{"compound": "Ti5VSn2O2", "space_group": "Amm2", "system": "external pressure of 3 GPa", "method": "DFT-r2SCAN", "longest distance from O to its first shell of neighbours [Å]": 2.089, "change in volume [%]": -2.087}
{"compound": "V3SiO", "space_group": "Cmcm", "method": "DFT-HSE06", "theoretical band gap [eV]": 0.0}
{"compound": "Ca2ZrO2Se2", "space_group": "I4/mmm", "method": "DFT-r2SCAN", "hole mass (harmonic mean over directions) [m_e]": 0.440, "shear modulus (Hill average) [GPa]": 55.95, "Young's modulus (Hill average) [GPa]": 136.9, "elastic constant C11 [GPa]": 228.9, "elastic constant C12 [GPa]": 72.64}
{"compound": "HfMnIrRh", "space_group": "F-43m", "method": "DFT-PBEsol", "volume [Å³ per atom]": 15}
{"compound": "γ-Cu3Sn", "space_group": "Fm-3m", "system": "at 8 GPa", "method": "DFT-PBEsol", "volume [Å³ per atom]": 13, "lab value": "Cu3Sn (Cmcm) at ambient pressure: volume = 14.29 Å³/atom (293 K, diffraction)"}
{"compound": "Ti2NbVSi4", "space_group": "Pmmm", "system": "-3% equibiaxial strain in (010)", "method": "DFT-r2SCAN", "lattice constant a [Å]": 3.411, "lattice constant b [Å]": 4.501, "lattice constant c [Å]": 7.241, "density [g/cm³]": 5.256, "mean distance to the nearest neighbour [Å]": 2.466, "shortest distance from Si to its first shell of neighbours [Å]": 2.443}
{"compound": "C28H24N2O4Te4", "space_group": "P-1", "method": "DFT (LDA)", "remark": "doubtful: it includes the strain energy of another functional's geometry", "formation energy [eV per atom]": -0.1}
{"compound": "CaCrRh2", "space_group": "P4/mmm", "system": "external pressure of 6 GPa", "method": "DFT-HSE06", "theoretical band gap [eV]": 0.0}
{"compound": "MgHg2ZnTe4", "space_group": "R3m", "method": "DFT-HSE06", "theoretical smallest direct gap [eV]": 0.931}
{"compound": "MoCu3Co2", "space_group": "P-6m2", "method": "vdW-DF-C09", "density of states within about 0.2 eV of the Fermi level [states/eV per atom]": 1.035, "spin polarisation near the Fermi level [%]": -47.09, "largest spin moment on one atom [μB]": 1.556}
{"compound": "Zr6PtAl2", "space_group": "P-62m", "method": "MACE-MPA-0 (machine-learned potential)", "volume [Å³ per atom]": 21}
{"compound": "ZrPt2Se3Te3", "space_group": "P31m", "method": "r2SCAN+D3(BJ)", "volume [Å³ per atom]": 27}